Simulation summary

orthorhombic Mo2RhPt (space group Pmmm, no. 47) | PBEsol | volume per atom 14.6 Å³/atom
tetragonal GeSe2 (space group I-42d, no. 122), +3% biaxial strain in the (110) plane | MN15 | calculated min. direct gap 4.081 eV [expt.: unstrained GeSe2 (P21/c): band gap = 2.74 eV (at an unstated temperature)]
orthorhombic YRh2GaBC (space group Fmm2, no. 42) | PBEsol+DMFT | maximum dynamically screened moment of a d shell in the paramagnetic state 0.055 μB | instantaneous d-shell moment (maximum over sites) 1.208 μB | mass enhancement factor 1.095
rhombohedral Sc3S2 (space group R-3m, no. 166), +1.2% uniaxial strain along [0001] | r2SCAN | ρλ along the c-axis 18.91 10⁻¹⁶ Ω m² | E(ε) − E(0) 1.104 meV/atom | uniaxial stress σ (positive in tension) 1.477 GPa
trigonal AgCaScF6 (space group P3, no. 143) | r2SCAN | electron band mass 0.71 m₀
orthorhombic W3Ge2Si4 (space group C222, no. 21) | SevenNet-l3i5 (machine-learned potential) | enthalpy of formation -0.16 eV/atom
Cs2KCuF6 (space group Fm-3m), -1.6% biaxial strain in the (111) plane | HSE06 | lowest zone-center optical phonon frequency (negative if imaginary) 62.98 cm^-1
trigonal SrBiAsO6 (space group P312, no. 149), -2.4% biaxial strain in the (0001) plane | r2SCAN | lowest zone-center optical phonon frequency (negative if imaginary) 106.2 cm^-1
chalcopyrite AgInS2 (space group I-42d, no. 122), +1.5% shear strain between [100] and [001] | B3LYP | calculated electronic band gap 1.70 eV [expt.: unstrained AgInS2 (chalcopyrite, I-42d): band gap = 1.9 eV]
tetragonal Ti2Ni2Cu2InAl (space group P-4m2, no. 115) | PET-OMat-S (machine-learned potential) | volume per atom 13.9 Å³/atom
tetragonal MgLaPd2Ga (space group I-4m2, no. 119) | PBEsol | ρλ figure of merit for basal-plane transport 11.16 10⁻¹⁶ Ω m² | ρλ along the c-axis 18.40 10⁻¹⁶ Ω m² | ν_H 0.401 | v_L (polycrystal) 3.968 km/s | transverse elastic wave velocity in the polycrystal 1.617 km/s | Debye temperature from elastic constants 201.0 K
trigonal TaZrMoS6 (space group P3m1, no. 156) | rVV10 (remark: without LO-TO splitting) | highest phonon wavenumber at q = 0 (without LO–TO splitting) 402 cm^-1
trigonal MoTaNbC3 (space group P-3m1, no. 164) | MS-B86bl | enthalpy of formation -0.32 eV/atom
CsK3Se2 (space group P-4m2) | r2SCAN | volume per atom 41.2 Å³/atom
tetragonal ZrTi3Ge2 (space group I4mm, no. 107) | r2SCAN | lowest zone-center optical phonon frequency (negative if imaginary) 117.3 cm^-1
monoclinic PbZrO3 (space group P21/m, no. 11) | TASK | calculated min. direct gap 4.258 eV
tetragonal CoAl5 (space group I4/mcm, no. 140) | HSE06 | calculated electronic band gap 0.00 eV
monoclinic GaAl2NP2 (space group Cm, no. 8) | RPA@r2SCAN | enthalpy of formation -0.76 eV/atom
ZrVC (space group P21/m) | PET-OMat-S (machine-learned potential) | volume per atom 14.4 Å³/atom
orthorhombic Cs2CdSe2 (space group Ibam, no. 72) | MACE-MPA-0 (machine-learned potential) | enthalpy of formation -1.03 eV/atom
tetragonal Zr2LiAu (space group P4/mmm, no. 123) | HSE06 | calculated electronic band gap 0.00 eV
PdCu2Sn4 (space group R-3m) | HSE06 | volume per atom 20.6 Å³/atom
trigonal ZrCo2P2 (space group P-3m1, no. 164), at 3 GPa | HSE06 (remark: without LO-TO splitting) | highest phonon wavenumber at q = 0 (without LO–TO splitting) 429 cm^-1
orthorhombic SnGeSi6 (space group Pmm2, no. 25), at 3 GPa | r2SCAN (remark: without LO-TO splitting) | highest phonon wavenumber at q = 0 (without LO–TO splitting) 503 cm^-1